{"compound": "BaMn2Sb2", "space_group": "I4/mmm", "method": "PBE+D3", "remark": "D3 may have made this false", "theoretical minimum vertical gap between the valence and conduction bands [eV]": 0.25, "lab value": "band gap = 0.41 eV (tetragonal ThCr2Si2-type, four-probe electrical resistivity)"}
{"compound": "cubic SiP2O7", "space_group": "Pa-3, no. 205", "method": "r2SCAN0", "remark": "the highest of several", "Γ-point LO phonon wavenumber [1/cm]": 1393}
{"compound": "CeRu2Si2", "space_group": "I4/mmm, no. 139", "method": "BLYP", "length of lattice vector a [angstrom]": 4.275, "lattice parameter c [angstrom]": 9.942, "lab value": "a = 4.197, c = 9.797 Å (body-centred tetragonal ThCr2Si2 type, diffraction)"}
{"compound": "B1 YbAs", "method": "r2SCAN-L", "volume [Å^3/atom]": 24.4, "lab value": "volume = 23.12 Å³/atom (diffraction)"}
{"compound": "tetragonal CsO2", "method": "LAK", "site-resolved spin magnetic moment of O [Bohr magnetons]": 0.33}
{"compound": "Tl3AsSe3", "space_group": "R3m, no. 160", "method": "PBE", "length of lattice vector a [angstrom]": 10.237, "lattice parameter c [angstrom]": 7.279, "lab value": "a = 9.87, c = 7.094 Å (single crystal)"}
{"compound": "Zn2Mo3O8", "space_group": "P6_3mc, no. 186", "method": "vdW-DF2", "volume [Å^3/atom]": 11.9, "lab value": "volume = 10.94 Å³/atom (diffraction)"}
{"compound": "3R-LaCuO2", "method": "PBE+D3", "length of lattice vector a [angstrom]": 3.834, "lattice parameter c [angstrom]": 16.959, "lab value": "a = 3.83, c = 17.1 Å (diffraction)"}